DFT results

Formula, Space group, System, Functional, Remark, Result, measured
VSi2, -, "(0001) film, about 8 Å thick, with Ta for the outermost V", DFT (PBEsol), -, E_vac − EF 3.94 eV, -
trigonal ordered Sn0.75Ge0.25Sb, "P-3m1, #164", -, DFT (PBE), -, density of states within about 0.4 eV of the Fermi energy 0.487 states/eV per atom, -
tetragonal ordered K0.4Na0.6Br, "I4/mmm, #139", "Cs-on-K substitution, 1-in-10 replacement", DFT (PBE), doubtful: it includes the strain energy of another functional's geometry, ΔE_sub 0.31 eV, -
orthorhombic Sb2S3, "Pnma, #62", -, MACE-MPA-0+D3(BJ) (machine-learned potential), -, volume per atom 24.0 Å^3/atom, "volume = 24.38 Å³/atom (293 K, diffraction)"
FeB-type MnB(001) surface, "Pnma, #62", 8.2 Å thick layer, DFT (PBE), -, density of states within about 0.2 eV of the Fermi energy 0.646 states/eV per atom; spin polarization P close to the Fermi level 32.33 %; largest atomic spin magnetic moment 2.329 μB, -
trigonal ordered In0.75Ga0.25Se, "P3m1, #156", "Ge-on-In substitution (site 2 of 3), x_Ge = 8.33%", DFT (PBEsol), "doubtful: the moment doesn't fit the electron count, so bands are partly filled on this k-mesh", net spin magnetization integrated over the cell 0.556 μB; largest atomic spin magnetic moment 0.075 μB, -
trigonal Ga2AlPSb2, "P3m1, #156", "neutral Sb vacancy (next to 3 Al and 1 Ga), supercell size: 24 atoms, reference: pure elements", PBEsol+D3, doubtful: it includes the strain energy of another functional's geometry, E_form 2.95 eV, -
chalcopyrite ZnGeAs2(110) surface, -, 7.9 Å thick layer, DFT-LDA, -, mean nearest-neighbour (NN) spacing 2.383 Å; distance between the top and bottom atomic planes of the slab 6.648 Å; minimum atomic pair distance r_min 2.331 Å, -
rhombohedral ordered ZnS0.5Se0.5(11-20) surface, "R3m, #160", 3.9 Å thick layer, DFT (PBE), -, surface energy 0.36 J m⁻², -
monoclinic CdZn2STe2, "Cm, #8", "neutral S vacancy, 36 atoms per supercell", r2SCAN meta-GGA, -, average outward displacement of the defect's nearest neighbors -0.005 Å; largest host-atom relaxation distance 0.879 Å, -
trigonal PdTeSe(11-20) surface, "P3m1, #156", 5.9 Å thick layer, PET-OMAD-S (machine-learned potential), -, surface energy 0.69 J m⁻², -
Sb4SeTe5, C2/m, "(010) surface, 6.3 Å film", WC, -, E_vac − EF 4.83 eV, -